formula  symmetry  functional  remark  net magnetization [Bohr magnetons per atom]  measured
Heusler Ni₂MnAl  -  DFT-r2SCAN  -  1.2  -
CaAl2O4  P21/m  DFT-r2SCAN  -  0.0  -
KRhAsF  P4/mmm  DFT-r2SCAN  -  0.0  -
HoAl2  P6/mmm  DFT-r2SCAN  4f moments left out  0.0  HoAl2 (Fd-3m): saturation moment per atom 3.1 μB (bulk magnetization)
monoclinic CdI  C2/m  r²SCAN+D4  -  0.0  -
hexagonal W₂CO₂  P6̄m2  DFT-r2SCAN  -  0.0  -
Pb2CdI6  P-31m  r²SCAN+rVV10  -  0.0  -
CsBaInTe3  C2/m  r²SCAN+rVV10  -  0.0  -
cubic ThO  Fm3̄m  r²SCAN+rVV10  -  0.0  -
rhombohedral ordered PbTe₀.₅Se₀.₅  R3̄m  r²SCAN+rVV10  -  0.0  -
rhombohedral Co₃TeO₆  R3  r²SCAN+U  the magnetic order is undecided  0.0  -
rhombohedral Y₃Pd₂  R3̄  DFT-r2SCAN  -  0.0  -
PbHg2Cl8  C2/m  HSE06+D3  -  0.0  -
cubic CaSc₂O₄  Fd3̄m  DFT-r2SCAN  -  0.0  -
orthorhombic LiSi₅BO₁₂  C222₁  DFT-r2SCAN  -  0.0  -
cubic As₄XeKrO₆  F4̄3m  vdW-DF3-opt2  -  0.0  -
tetragonal TiCuGe₂  P4/nmm  DFT-PBEsol  -  0.0  -
tetragonal BaGdSb  I4/mmm  DFT-PBE  -  2.6  -
tetragonal CsRhPb₄  I4/mcm  DFT-PBE  -  0.0  -
N-melilite (Y₂Si₃O₃N₄)  -  DFT-r2SCAN  -  0.0  -
orthorhombic ThRhSb  Pnma  DFT-r2SCAN  -  0.0  -
cubic Rb₂ZrF₆  Fm3̄m  DFT-r2SCAN  -  0.0  -
tetragonal Lu₅Pt₂In  I4/mcm  DFT-r2SCAN  -  0.0  -
FeN  P63mc  DFT-r2SCAN  -  0.0  -